Computed values

compound & symmetry & case & functional & remark & work function Φ [eV] & experimental value \\
\hline
graphite (C) & P6$_3$/mmc, hexagonal & 2D slab, 5-layer slab & r2SCAN+rVV10 & - & 4.33 & C (graphene monolayer, P63/mmc): work function = 4.65 eV (monolayer, ultraviolet photoemission spectroscopy) \\
FeB-type HfSi & - & (100) surface plane, 10.2 Å thick layer & r²SCAN & - & 2.69 & - \\
ordered TiSi$_{0.5}$Ge$_{0.5}$ & C2/m, monoclinic & (010) surface plane, 3.6 Å thick layer & r²SCAN & - & 3.85 & - \\
Cd2NF & R-3m & (11-20) surface, 3.5 Å film & LDA & - & 4.65 & - \\
tantalum sulfide TaS$_2$ & - & 2D slab & r²SCAN & - & 6.07 & - \\
L12 Fe3Ni & Pm-3m & (111) surface, 4.0 Å film & vdW-DF & - & 4.63 & - \\
BiSbTe$_3$ & - & neutral Bi vacancy in a sheet, 20-atom supercell & PBEsol & doubtful & 5.26 & - \\
anatase IrO2 & I41/amd & (110) surface, 6.8 Å film & r2SCAN+D3(BJ) & - & 5.81 & - \\
barium aluminum arsenide Ba$_2$AlAs & - & slab cut parallel to the (010) plane, thickness: approx. 8 Å, indexing: ordered cell, substitution: Sn for outermost Al & revPBE+D3(BJ) & - & 3.03 & - \\
ordered Zr$_{0.5}$Ti$_{0.5}$GeSi & C2, monoclinic & (100) surface plane, 4.4 Å thick layer & PBE & - & 4.08 & - \\
rock-salt InN & Fm$\bar{3}$m, cubic & (001) surface plane, 4.7 Å thick layer & PBE+D3 & - & 4.32 & - \\
ordered PbS$_{0.75}$Se$_{0.25}$ & R$\bar{3}$m, rhombohedral & (11$\bar{2}$0) surface plane, 6.3 Å thick layer & PBE & - & 4.15 & - \\
GeSiC & P3m1, trigonal & (11$\bar{2}$0) surface plane, 9.9 Å thick layer & PBEsol & - & 4.46 & - \\
ScTaC2 & R-3m & (11-20) surface, 6.3 Å film & r2SCAN+SOC & - & 3.46 & - \\
titanium vanadium sulfide TiVS$_2$ & - & slab cut parallel to the (010) plane, thickness: approx. 12 Å, indexing: ordered cell, substitution: Zr for outermost Ti & rVV10 & - & 3.61 & - \\
GeTe & - & slab cut parallel to the (100) plane, approx. thickness 12 Å, Pb instead of the outermost Ge & LDA & doubtful & 5.51 & - \\